Calculated properties

Sr2Co2O5 [Ima2] / BEEF-vdW / unit-cell parameter a: 16.465 angstrom / b: 5.494 angstrom / c: 5.409 angstrom [lab value: a = 15.778, b = 5.574, c = 5.47 Å (diffraction, on the paper's own axes)]
YRh2 [Fd-3m] / DFT (r2SCAN) / unit-cell parameter a: 7.502 angstrom [lab value: a = 7.459 Å (C15 Cu2Mg type)]
NaCl-type sodium bromide / AM05 / isotropic shear modulus: 11.0 GPa / polycrystalline Young's modulus E: 27.6 GPa / ν (polycrystalline): 0.250 / C11: 37.2 GPa / C12: 9.0 GPa / C13: 9.0 GPa [lab value: shear modulus = 11.4 GPa, Young's modulus = 30 GPa (polycrystal, 298 K), Poisson's ratio = 0.26 (cubic, 293 K, polycrystal average from single-crystal data), C11 = 38.7 GPa (rock-salt, single crystal, 293 K), C12 = 10.13 GPa (single crystal, 298 K)]
BaHgS2 [Pmc21] / hybrid DFT (HSE06) / unit-cell parameter a: 4.236 angstrom / b: 14.467 angstrom / c: 7.397 angstrom [lab value: a = 4.217, b = 14.409, c = 7.335 Å (296 K, diffraction, on the paper's own axes)]
CuSCN [Pbca] / r2SCAN+D3 / E_f: 0.15 eV/atom
cubic Laves phase yttrium dialuminide / PBE+D3 / E_f: -0.56 eV/atom [lab value: formation enthalpy = -160 kJ/mol (give or take 0.026, at 298 K, by high-temperature Calvet calorimetry)]
orthorhombic AgIO3 (silver iodate) [No. 29] / hybrid DFT (HSE06) / calculated E_g: 4.07 eV [lab value: band gap = 3.4 eV (approximate value)]
half-Heusler MnPtSn [F-43m] / r2SCAN+rVV10 / unit-cell parameter a: 6.180 angstrom [lab value: a = 6.263 Å (diffraction)]
monoclinic Pb5S2I6 [No. 12] / DFT (r2SCAN) / calculated minimum direct band gap: 2.16 eV [lab value: optical gap = 2.0 eV (single crystal, 298 K, approximate value, reflectance)]
skutterudite cobalt triantimonide / DFT-PBEsol / unit-cell parameter a: 8.984 angstrom [lab value: a = 9.035 Å (skutterudite, 298 K)]
wolframite-type magnesium tungsten oxide / rev-vdW-DF2 / unit-cell parameter a: 4.702 angstrom / b: 5.712 angstrom / c: 4.948 angstrom / ∠(a, c): 90.52 deg [lab value: a = 4.688 Å (single crystal, 293 K, single-crystal X-ray diffraction, on the paper's own axes)]
cubic ErAu [No. 221] / vdW-DF3-opt2 / E_f: -0.93 eV/atom
wurtz-stannite AgCd2GaS4 / DFT (r2SCAN) / c: 6.633 angstrom [lab value: a = 8.139, b = 6.939, c = 6.601 Å (on the paper's own axes)]
cubic CaB6 (calcium hexaboride) [No. 221] / revTPSS / unit-cell parameter a: 4.131 angstrom [lab value: a = 4.153 Å (CaB6 type)]
orthorhombic NaMgF3 (sodium magnesium fluoride) [No. 62] / rVV10 / C33: 121 GPa / C44: 38.2 GPa / C66: 43.8 GPa
monoclinic BaGa2Ge2O8 [No. 14] / r2SCAN0 / calculated minimum direct band gap: 6.57 eV